{"formula": "Au7Si", "sg": "Fm-3m", "xc": "DFT-PBEsol", "formation energy from the elements [eV per atom]": 0.06}
{"formula": "ZrIr2SSe5", "sg": "Cm", "case": "at 4.5 GPa", "xc": "r2SCAN+rVV10", "near-Fermi-level density of states (DOS, window half-width ≈ 0.2 eV) [states/eV per atom]": 0.454}
{"formula": "S", "sg": "Cmme", "case": "at 2 GPa", "xc": "DFT (LDA)", "remark": "without LO-TO splitting", "highest phonon wavenumber at q = 0 (without LO–TO splitting) [1/cm]": 730, "expt.": "S (Fddd) at ambient pressure: highest zone-centre phonon = 476.8 cm⁻¹ (vibrational spectroscopy below 20 K)"}
{"formula": "RuPt2Al4", "sg": "R-3m", "xc": "r2SCAN+SOC", "near-Fermi-level density of states (DOS, window half-width ≈ 0.2 eV) [states/eV per atom]": 0.260}